DFT results

ZrSi, (010) film, about 8 Å thick, with Al for the outermost Si
functional: GGA-PBE
work function Φ: 3.97 eV

TaV₂B₆ in R3̄m
functional: GGA-PBE
ρ_calc: 7.651 g/cm³
mean distance to the closest neighbouring atom: 1.943 angstrom
lattice parameter a: 5.255 angstrom
c: 9.467 angstrom
mean interatomic distance between vanadium and its 12 nearest neighbouring atoms: 2.355 angstrom
mean interatomic distance between tantalum and its 12 nearest neighbouring atoms: 2.363 angstrom

BiSbSe2Te in R3m, sheet, 2 layers
functional: DFT-LDA
remark: doubtful
electron affinity χ: 5.51 eV

orthorhombic MoGe₂(1 0 0) surface, film thickness 12.6 Å
functional: GGA-PBEsol
surface energy σ: 2.03 J/m²

Rb₃KH₂F₂ in I4/mmm, neutral vacancy on the F sublattice (V_F), 32-atom cell, μi = μi(pure element)
functional: SevenNet-l3i5 (machine-learned potential)
E_form: 5.21 eV

In₂GaSb₃ in P3m1, substitutional Hg impurity at the In site (Hg_In) (site 2 of 2), 1 of 8 replaced
functional: AM05
remark: doubtful: it includes the strain energy of another functional's geometry
substitution energy E_sub: 0.53 eV

Sc3Al2GaN6 in C2/m
functional: GGA-PBEsol
formation energy: -1.37 eV atom⁻¹

GaAl2P3, (010) film, about 12 Å thick ({110} on the underlying cubic axes), with Sb for the outermost P
functional: HSE06@PBE
calculated band gap: 0.67 eV

MnRhP₄ in P2/m, neutral P antisite on the Mn site (P_Mn), 24-atom cell, μi = μi(pure element)
functional: r2SCAN meta-GGA
remark: doubtful: it includes the strain energy of another functional's geometry
E_form: 4.23 eV

ZrPtSi(0 1 0) surface in Pnma, film thickness 7.8 Å
functional: r2SCAN meta-GGA
work function Φ: 4.48 eV

C49 TiSi2 in Cmcm, (001) surface, 5.4 Å film
functional: DFT-LDA
density of states N(E) averaged over approximately EF ± 0.2 eV: 0.511 states/eV per atom

PdAu in R3̄m, substitutional Ag impurity at the Pd site (Ag_Pd), +0.8% equibiaxial strain in (0001) ∥ cubic {111}, replacing 1 in every 16
functional: GGA-PBEsol
density of states N(E) averaged over approximately EF ± 0.4 eV: 0.609 states/eV per atom

TaGeC2 in P63mc, (10-10) surface, 5.6 Å film
functional: DFT-LDA
calculated band gap: 0.00 eV

InGaNAs in R3m, neutral As-on-Ga antisite, 28-atom cell
functional: GGA-PBE
remark: doubtful: the result may have an error that comes from the set-up or the analysis
mean outward NN displacement Δr around the defect: -0.009 angstrom

Ga₄As₃Sb in R3m, substitutional Sn impurity at the Ga site (Sn_Ga) (site 2 of 4), 6.25% Sn doping
functional: GGA-PBE
lattice parameter a: 4.194 angstrom
c: 40.82 angstrom
mean dopant-site bond length (CN = 4): 2.744 angstrom
change in cell volume per atom: 2.409 %

InGaN2 in Pmn21
functional: r2SCAN meta-GGA
volume per atom: 13.3 A^3/atom

Ni4P2SbAsS4 in P1
functional: GGA-PBE
ρ_calc: 5.550 g/cm³
mean distance to the closest neighbouring atom: 2.269 angstrom
lattice parameter a: 5.703 angstrom
lattice parameter b: 5.704 angstrom
c: 5.717 angstrom
mean interatomic distance between arsenic and its 4 nearest neighbouring atoms: 2.395 angstrom

Pd2Au3 in C2/m, (100) surface, 8.1 Å film
functional: rev-vdW-DF2
remark: doubtful: it includes the strain energy of another functional's geometry
surface energy σ: 1.61 J/m²

GaAlTeO₆ in P4̄2₁m
functional: GGA-PBE
volume per atom: 10.4 A^3/atom

BaSnF₆(112̄0) surface in R3̄, film thickness 7.6 Å
functional: GGA-PBE
mean distance to the closest neighbouring atom: 2.087 angstrom
vertical distance between the film's topmost and bottommost nuclei: 6.615 angstrom
minimum interatomic distance: 1.971 angstrom

pyrite-type IrTe₂
functional: vdW-DF-cx
calculated band gap: 0.00 eV
experimental value: IrTe2 (C2/m): band gap = 0 eV (a metal, no gap)

CoNi₃Si₈ in Pmmm, substitutional Cu impurity at the Ni site (Cu_Ni) (site 2 of 2), 1 of 6 replaced
functional: DFT-LDA
density of states N(E) averaged over approximately EF ± 0.4 eV: 0.248 states/eV per atom

Ti₂Ag in I4/mmm, neutral vacancy on the Ag sublattice (V_Ag), supercell of 27 atoms
functional: GGA-PBE
density of states N(E) averaged over approximately EF ± 0.4 eV: 0.817 states/eV per atom

SrCuZnGe2 in I-4m2, (100) surface, 8.5 Å film
functional: DFT-LDA
work function Φ: 3.98 eV